{"compound": "GaAl2N3", "space_group": "#8", "system": "-2.4% uniaxial strain along [100]", "method": "PBE+D3(BJ)", "calculated energy gap [eV]": 3.3, "experiment": "GaAl2N3 (alloy, P63mc): band gap = 4.87 eV (film, optical transmittance and reflectance)"}
{"compound": "MnP-type NiSi", "system": "at 12 GPa", "method": "r²SCAN", "longest center-to-vertex distance in the Si coordination polyhedron [Å]": 2.595, "volume change [%]": -5.756}
{"compound": "Sn2WSiO8", "space_group": "R3m", "system": "at 1 GPa", "method": "WC", "hole conductivity effective mass (directional harmonic mean) [m0]": 3.039}
{"compound": "Sn2SiGe3", "space_group": "#44", "system": "-0.5% biaxial strain in the (001) plane", "method": "LDA", "mean atomic volume [Å³/atom]": 25}